Calculated properties

CLu5Si3 in P6_3/mcm, (0001) surface by DFT-r2SCAN => surface energy 1.29 J/m²
luzonite-type In0.75Ga0.25As in P-43m, (110) surface by r2SCAN+rVV10 => surface energy 0.71 J/m²
Rb5Ti4O6F9 in C2/c by DFT-HSE06 => volume 14.9 Å³ per atom
Bi2La2NiO24Sr4Ta4Zn3 in P-1, (010) surface, against: InP by DFT-r2SCAN => semilocal ionisation energy 4.43 eV, semilocal electron affinity 1.36 eV
ZrInAl2 in P4/mmm by DFT-r2SCAN => shear modulus 45 GPa, Young's modulus 117 GPa
Ge2S3 in Pnma by DFT-HSE06 => theoretical least direct gap 1.11 eV, theoretical band gap with spin-orbit coupling 0.99 eV
Al2CeNdO6 in R32 by r2SCAN+U => volume 10.7 Å³ per atom
ordered YGe0.5Si0.5 in P2_1/m by DFT-r2SCAN => volume 22.2 Å³ per atom
Al2MgO5Zn in P3m1 by DFT-r2SCAN => volume 9.5 Å³ per atom
SbZr in Cmcm by DFT-r2SCAN => energy of formation -0.64 eV per atom
CuKLiO4P in P2_1 by DFT-HSE06 => energy of formation -2.00 eV per atom
Ga2Lu3O18ScSr9 in P-3 by DFT-r2SCAN => bulk modulus 113 GPa
Ag14Ga7In6IrO28 in P-3 by r2SCANh => density 7.53 g/cm³, energy above competing phases 54 meV/atom
C6GeSi5 in P31m, (10-10) surface by r2SCAN+rVV10 => surface energy 3.05 J/m²
N2SnTi3 in P6_3/mmc, (10-10) surface by DFT-r2SCAN => work function 3.35 eV
AgCuSb2S4 in Pmc21 by DFT-HSE06 => theoretical band gap 1.57 eV
Mg2HfTiO6 in R3 by r2SCAN+U => density 5.72 g/cm³, energy above competing phases 39 meV/atom
cubic BaFeO3 by DFT-r2SCAN => volume 12.2 Å³ per atom [measured: BaFeO3 (R3m): volume = 13.08 Å³/atom (293 K, diffraction)]
NTi2Zn MAX phase by DFT-r2SCAN => energy of formation -1.14 eV per atom
N3NaZr2 in Immm by a learned potential, on a structure that the potential relaxed and DFT didn't => volume by a learned potential, on a structure that it relaxed and DFT didn't 12.17 Å³ per atom, formation energy by a learned potential, on a structure that it relaxed and DFT didn't -1.458 eV per atom, energy above rivals by a learned potential, on a structure that it relaxed and DFT didn't 40 meV per atom
CoFe7Mo12O48 in P1 by r2SCAN+U => bulk modulus 22 GPa
molybdenum sulfide selenide in P-6m2 by the study of doping limits (r2SCAN+rVV10, against HSE06's band edges) => p-type doping limit above the valence-band top -1.50 eV
AlF6Pd in P-1, (10-1) surface by DFT-r2SCAN => surface energy 0.63 J/m²
kesterite-type copper magnesium tin selenide by DFT-HSE06 => theoretical least direct gap 0.97 eV, theoretical band gap with spin-orbit coupling 0.89 eV
Cu2CdSiSe2S2 in C2, (100) surface by r2SCAN+rVV10 => semilocal electron affinity 3.83 eV, semilocal ionisation energy 4.92 eV
Be2Cd5O7 in Cc by DFT-r2SCAN => bulk modulus 128 GPa
Ag32AuF40Li7 in P2 by DFT-r2SCAN => theoretical band gap 0.37 eV
Ba9Sb2Te6 in R-3 by r2SCAN+rVV10 => shear modulus 14 GPa, Young's modulus 36 GPa
IrPRh in P4_2/mmc, (201) surface by DFT-r2SCAN => surface energy 2.00 J/m²
beta-NaFeO2-type cadmium germanium nitride by DFT-HSE06 => theoretical least direct gap 2.30 eV, theoretical band gap with spin-orbit coupling 2.30 eV, density 6.77 g/cm³, energy above competing phases 59 meV/atom
LiBC in P63/mmc, interstitial H by DFT-r2SCAN => binding energy of one added H atom -1.91 eV, volume that one added H atom takes up 2.2 Å³, change of the cell's net moment with one H atom added 0.96 μB
Cl4SSc4Se3 in Pm by r2SCAN+D4 => shear modulus 14 GPa, Young's modulus 35 GPa